crystal & space group & system & experimental value & functional & remark & result \\
\hline
Ru$_{5}$Si$_{3}$ & Pbam & spin-orbit: if heavy & - & isotropic Eliashberg theory in r2SCAN & - & isotropic Eliashberg T$_{c}$ 4.5 K \\
SrY$_{4}$Ge$_{3}$Si$_{2}$O$_{17}$ & P2$_{1}$/m & - & - & HSE06 & - & heat of formation -2.92 eV atom⁻¹ \\
RhIrSe$_{3}$ & R$\bar{3}$ & - & - & r2SCAN+rVV10 & - & calculated density 9.37 g/cm³; crystal binding energy relative to isolated atoms 4.72 eV atom⁻¹ \\
MgNiMnF$_{6}$ & P4$_{2}$nm & temperature: 300 & - & HSE06 & - & Γ$_{4ph}$/Γ$_{total}$ of heat-carrying modes (300 K, BTE, HSE06) 7.4 %; HSE06 BTE mean free path Λ$_{50}$ at 50% thermal conductivity accumulation at room temperature 21.8 nm \\
Mg$_{2}$Fe$_{3}$GeSi$_{2}$N$_{8}$ & P1 & - & - & r2SCAN+DMFT at 600 K with a fixed double counting, paramagnetic, with an assumed rate for phonons & - & DMFT resistivity at 600 K 4840 μΩ cm; DMFT thermopower in the paramagnetic state at 600 K 19 uV/K \\
SrAcGaTiO6 & F-43m & - & - & PBE0 & - & V/N 12.0 A^3/atom \\
Zr$_{3}$O$_{3}$N$_{2}$ & Cmcm & - & - & r2SCAN & - & shear modulus μ 74 GPa; elastic modulus (E) 196 GPa \\
HgZn2BeSe4 & I-4 & carriers: electrons & - & PBEsol, with the gap widened to HSE06's & - & high-frequency dielectric constant with the band gap corrected to the HSE06 value 6.8; static dielectric constant ε$_{0}$ with a scissor correction to the HSE06 gap 11.2 \\
TiCoRuAl & F$\bar{4}$3m & - & - & PBEsol & - & bulk modulus B 218 GPa \\
Ba2CuO3 & C2/m & - & - & r2SCAN+U & - & calculated density 6.20 g/cm³; signed distance to the hull of all other phases (positive above) 16 meV/atom \\
MgAl$_{2}$SiN$_{4}$ & P2$_{1}$ & - & - & r2SCAN & - & shear modulus μ 120 GPa; elastic modulus (E) 299 GPa \\
Ca$_{2}$TiNbO$_{6}$ & P2$_{1}$/c & - & - & r2SCAN+rVV10 & - & heat of formation -3.33 eV atom⁻¹ \\
LiTe$_{3}$ & Im$\bar{3}$m & - & - & r2SCAN+rVV10 & - & a-axis plasma frequency 7.12 eV; unscreened plasma frequency along b 7.12 eV; c-axis plasma frequency 7.12 eV; largest principal plasma frequency 7.12 eV \\
Mg11HgAs8 & I41 & - & - & HSE06 & - & computed smallest direct gap 1.48 eV \\
Pd$_{2}$Ga$_{2}$O$_{7}$ & P2/m & (100) slab & - & r2SCAN & - & surface energy per unit area 1.20 J m-2 \\
SnTe & P2$_{1}$3 & - & SnTe (Fm-3m): band gap = 0.3 eV (0 K), density = 6.45 g/cm³ (298 K); SnTe (rock-salt, Fm-3m): band gap = 0.3 eV (0 K, direct) & HSEsol & - & computed smallest direct gap 1.14 eV; computed SOC-corrected band gap 0.98 eV; calculated density 6.53 g/cm³; signed distance to the hull of all other phases (positive above) 40 meV/atom \\
K$_{7}$Th$_{6}$F$_{31}$ & R3 & - & - & r2SCAN & - & bulk modulus B 46 GPa \\
ZrNiBeB & Cmcm & - & - & r2SCAN & - & V/N 11.4 A^3/atom \\
Cs$_{2}$AlRe(CN)$_{6}$ & Fm$\bar{3}$m & - & - & r2SCAN+rVV10 & - & total magnetic moment per atom 0.00 μ_B/atom \\
perovskite MnVO$_{3}$ & Pnma & - & - & r2SCAN+U & - & V/N 10.0 A^3/atom \\
Mg4MnO5 & R-3m & - & - & Boltzmann equation in r2SCAN+U & without scattering by spins & ratio of κ$_{ph}$ along the most conductive direction to that along the least conductive (300 K, Boltzmann equation, r²SCAN+U) 1.86; lattice thermal conductivity along the least conductive direction at room temperature (BTE, r2SCAN+U) 9.02 W/(m·K); Tr(κ$_{ph}$)/3 at room temperature from the phonon Boltzmann equation at the r2SCAN+U level 14.18 W/(m·K); average κ$_{lat}$ (r2SCAN+U, 300 K, grain size 20 nm) 8.1 W/(m·K) \\
RuInGa$_{2}$ & P4$_{2}$/mnm & - & - & r2SCAN+rVV10 & - & calculated density 7.90 g/cm³; signed distance to the hull of all other phases (positive above) 61 meV/atom; crystal binding energy relative to isolated atoms 4.13 eV atom⁻¹; density of states at the Fermi energy 0.06 per eV per atom \\
RbPbTiTaS$_{6}$ & P2$_{1}$/m & - & - & r2SCAN & - & calculated density 5.03 g/cm³; signed distance to the hull of all other phases (positive above) 19 meV/atom; crystal binding energy relative to isolated atoms 4.63 eV atom⁻¹ \\
Ta$_{6}$CoSb & Pm$\bar{3}$ & - & - & r2SCAN & - & shear modulus μ 80 GPa; elastic modulus (E) 211 GPa \\
MgPdSn & F$\bar{4}$3m & (111) slab & - & PBEsol & - & surface energy per unit area 0.94 J m-2 \\
Pd$_{2}$CuSn & P4/mmm & (101) slab & - & r2SCAN & - & WF 4.46 eV \\
Mg3ZnO4 & I4/mmm & temperature: 300 & - & Boltzmann equation in PET-MAD, on a structure that the potential relaxed and DFT didn't & - & average phonon thermal conductivity at room temperature from Boltzmann transport with an ML potential 19.35 W/(m·K); lattice thermal conductivity along the most conductive direction at room temperature from the Boltzmann transport equation with a machine-learned potential 20.09 W/(m·K); min. principal κ$_{L}$ (300 K, BTE, MLIP) 17.88 W/(m·K); highest-to-lowest directional ratio of lattice thermal conductivity κ$_{l}$ at room temperature obtained by solving the BTE with a machine learning potential (MLP) 1.12; average isotopically pure lattice thermal conductivity at room temperature (BTE, machine-learning potential) 19.95 W/(m·K); mode-averaged relative phonon linewidth ⟨Γ/ω⟩ (MLFF + BTE, 300 K) 1.67 % \\
La$_{2}$SnO & P4/nmm & - & - & r2SCAN & - & calculated density 6.42 g/cm³; signed distance to the hull of all other phases (positive above) -6 meV/atom; crystal binding energy relative to isolated atoms 5.57 eV atom⁻¹; density of states at the Fermi energy 0.28 per eV per atom \\
Cs$_{3}$Cu$_{5}$O$_{4}$ & P2$_{1}$/c & - & volume = 23.04 Å³/atom (diffraction) & r2SCAN+U & - & V/N 22.9 A^3/atom \\
PtB$_{5}$P$_{7}$O$_{26}$ & P2 & (17$\bar{1}$) slab & - & r2SCAN & may be polar & surface energy per unit area 0.97 J m-2 \\
ZnBe$_{3}$Se$_{4}$ & P6$_{3}$mc & - & - & r2SCAN+rVV10 & - & shear modulus μ 47 GPa; elastic modulus (E) 117 GPa \\
SrNiIn$_{4}$ & Cmcm & - & - & r2SCAN & - & V/N 23.5 A^3/atom \\